CsSnFBr2 (010) surface [P21/m, monoclinic], 10.9 Å slab | vdW-DF3-opt1 | ionization potential (IP) 5.17 eV
BiSb3Te6 (010) surface [P21/m, monoclinic], 6.4 Å slab | DFT-r2SCAN | ionization potential (IP) 4.43 eV
LiLuTe2 (lithium lutetium telluride) [R-3m, rhombohedral], (11-20) face, 10.5 Å slab | DFT-r2SCAN | ionization potential (IP) 4.94 eV
Mo2Te2SeS, 2D slab | TASK (remark: doubtful) | ionization potential (IP) 5.15 eV
ordered Cd0.6Zn0.4S (100) surface [Imm2, orthorhombic], 7.9 Å slab | HSE12s | ionization potential (IP) 6.75 eV
BeP2 (beryllium phosphide) [C2/c, monoclinic], (001) face, 3.7 Å slab | HISS | ionization potential (IP) 3.95 eV
Na2ZrSe3 (sodium zirconium selenide) [C2/m, monoclinic], (010) face, 17.9 Å slab | DFT-HSE06 | ionization potential (IP) 6.24 eV
NaAcPb2S4 (sodium actinium lead sulfide) [I4/mmm, tetragonal], (100) face, 8.9 Å slab | HSEsol | ionization potential (IP) 4.75 eV
GaSF [R3m, rhombohedral], 2D slab, 1 ML | HSE06+D3(BJ) (remark: doubtful) | ionization potential (IP) 7.77 eV
TlAsSe3 [P21], (100) surface, 14.3 Å film | DFT-r2SCAN | ionization potential (IP) 4.87 eV
Cs2HgSnTe4 (cesium mercury tin telluride) [I-42m, tetragonal], (100) face, 13.5 Å slab | r2SCAN+D3(BJ) | ionization potential (IP) 5.26 eV
SnO2 (tin oxide) [P-3m1, trigonal], 2D slab, 1 ML | rev-vdW-DF2 | ionization potential (IP) 8.58 eV [experiment: SnO2 (rutile, P42/mnm): ionisation energy 8.5 eV]
PbSnSe2 [P4/nmm], (100) surface, 4.4 Å film | DFT-HSE06 | ionization potential (IP) 5.07 eV
K3Na2I5 [Immm], (010) surface, 10.3 Å film | r2SCAN+D3(BJ)-ATM | ionization potential (IP) 5.95 eV
BiIn2SbTe6 [Pm, monoclinic], 2D slab, layer count 2 | EV93 (remark: doubtful) | ionization potential (IP) 4.27 eV
YbTaO4 (ytterbium tantalum oxide) [P2/c, monoclinic], (010) face, 5.3 Å slab | DFT-PBEsol (remark: 4f levels left out) | ionization potential (IP) 7.85 eV
LiSeAsS (010) surface [Cm, monoclinic], 5.3 Å slab | DFT-PBEsol | ionization potential (IP) 5.23 eV
CuInS2 (copper indium sulfide) [Pna21, orthorhombic], (010) face, 11.6 Å slab | DFT-PBEsol | ionization potential (IP) 5.10 eV [experiment: CuInS2 (I-42d): ionisation energy 5.05 eV]
Ga4AlAsSb4 [Cm], (010) surface, 8.5 Å film | HISS | ionization potential (IP) 5.30 eV
Lu2Te3 (lutetium telluride) [Fddd, orthorhombic], (010) face, 11.9 Å slab | WC | ionization potential (IP) 4.93 eV
Pb2O3 (lead oxide) [P21/c, monoclinic], (001) face, 14.4 Å slab | DFT-HSE06 | ionization potential (IP) 6.18 eV
Cu2CdSiS3Se [Cm], (010) surface, 15.5 Å film | HISS | ionization potential (IP) 6.80 eV
ordered PbS0.5Se0.5 (001) surface [I41/amd, tetragonal], 9.0 Å slab | EV93 | ionization potential (IP) 3.89 eV
Fr2PdH6 (francium palladium hydride) [Fm-3m, cubic], (110) face, 12.8 Å slab | DFT-PBEsol | ionization potential (IP) 4.99 eV